First-principles data

crystal; space group; case; observed; method; remark; calculated band gap [eV]
YMg2NbO6 (yttrium magnesium niobium oxide); No. 146; -; -; HSE06; -; 5.4
GdPtSi (gadolinium platinum silicide); No. 109; -; -; r2SCAN; -; 0.0
LiYP2Se6; No. 146; -; -; HSE06; -; 2.6
NaPdCrF6 (sodium palladium chromium fluoride); No. 146; -; -; r2SCAN+U; -; 2.2
NaAuH2; R-3m; -; -; HSE06; -; 2.6
Ba2GaNbO6 (barium gallium niobium oxide); No. 225; -; -; GW (G₀W₀@r2SCAN); -; 5.1
BaSiH2; No. 62; -; -; HSE06; -; 0.5
nitratine (NaNO3); -; -; -; HSE06; -; 5.2
K2SnF6 (potassium tin fluoride); No. 14; -; -; HSE06; -; 7.9
AlSiTe3; No. 162; -; -; HSEsol; -; 1.7
intermetallic MgRhPb; No. 62; -; -; r2SCAN; -; 0.0
CuO (copper oxide); No. 181; -; -; r2SCAN; -; 0.4
B2 TaRu; No. 221; -; -; PBEsol; -; 0.0
MgS4 (magnesium sulfide); No. 5; -; -; GW (G₀W₀@r2SCAN); -; 3.6
Na2Nb3SbO11; No. 12; treated as non-magnetic; -; r2SCAN; -; 2.3
TbPd3PtCd3; R-3m; -; -; r2SCAN; 4f levels left out; 0.0
AgPaS3 (silver protactinium sulfide); No. 63; -; -; r2SCAN; -; 0.2
defect chalcopyrite CdIn2Se4; No. 82; -; band gap = 1.3 eV (β, indirect, absorption edge); HSE06; -; 1.9
Ca2Hf5O12 (calcium hafnium oxide); No. 2; -; -; HSE06; -; 6.0
Au2SiS4; P2/m; -; -; HSE06; -; 1.4
ZnTe; Pm-3n; -; ZnTe (F-43m): band gap = 2.26 eV (298 K); r2SCAN+rVV10; -; 1.6
Sr2GaOsO6 (strontium gallium osmium oxide); No. 5; -; -; r2SCAN+rVV10; -; 1.2
vacancy-ordered double perovskite Cs2PtBr6; -; start: r²SCAN; optical gap = 1.88 eV (powder); GW (G₀W₀@r2SCAN); -; 3.5
anatase-type SnO2; I41/amd; -; SnO2 (rutile, P42/mnm): band gap = 3.6 eV (single crystal); HSE06; -; 3.5